DFT results

SiGe [P3m1] (+2.25% shear strain between [1-100] and [0001]) was studied in PBEsol (remark: doubtful: the gap is so narrow that the bands may be inverted), where its conduction-band effective mass equals 0.23 mₑ.
cubic perovskite TiSrO3 (-1% uniaxial deformation along [110]) was studied in rigid-ion Morse (force field) (remark: without LO-TO splitting), where its top zone-centre optical mode equals 704 cm^-1. Measurements on unstrained TiSrO3 (cubic perovskite, Pm-3m) find a highest zone-centre phonon of 546.1 cm⁻¹ (single crystal, 300 K, FTIR reflectivity).
VAs [P63/mmc] was studied in WC, where its DOS within ~0.2 eV of EF equals 0.730 states/eV per atom.
Within PBEsol, an ultrathin sheet of SnTeSe is found to have a vacuum work function of 5.16 eV.
Within r2SCAN, Al2Se3 [Cc] is found to have a conduction-band effective mass of 0.22 mₑ.
An ultrathin sheet of MoSe2 (+1% uniaxial strain along the shortest lattice vector) was studied in HSE03, where its VBM depth below vacuum equals 5.65 eV.
Within PBEsol, TaSiC2 [P3m1] (at 1.5 GPa) is found to have an average volume per atom of 12.1 Å³ per atom.
Within vdW-DF2, AgAu3Pd2 [C2/m] (+0.5% isotropic strain within the (001) plane) is found to have an average volume per atom of 19.6 Å³ per atom.
Within r2SCAN, MgCdW2O8 [P2] (+1.2% uniaxial strain along [001]) is found to have a computed band gap of 3.54 eV.
SnMgO2 [P4/nmm] was studied in r2SCAN+D3(BJ), where its computed smallest direct gap equals 1.986 eV.
rock salt AgCl [Fm-3m] was studied in MACE-MPA-0 (machine-learned potential), where its average volume per atom equals 22.3 Å³ per atom. When AgCl (Fm-3m) is measured, the volume is 21.33 Å³/atom (diffraction).
Within LDA, PdSi [Pm-3m] is found to have a calculated density of 8.198 g/cc, an avg. NN distance rNN of 2.606 Å, an a of 3.009 Å and a ⟨dNN⟩ (Pd site, 12-fold coordination) of 2.740 Å. When PdSi (MnP type, Pnma) is measured, the density is 7.76 g/cm³.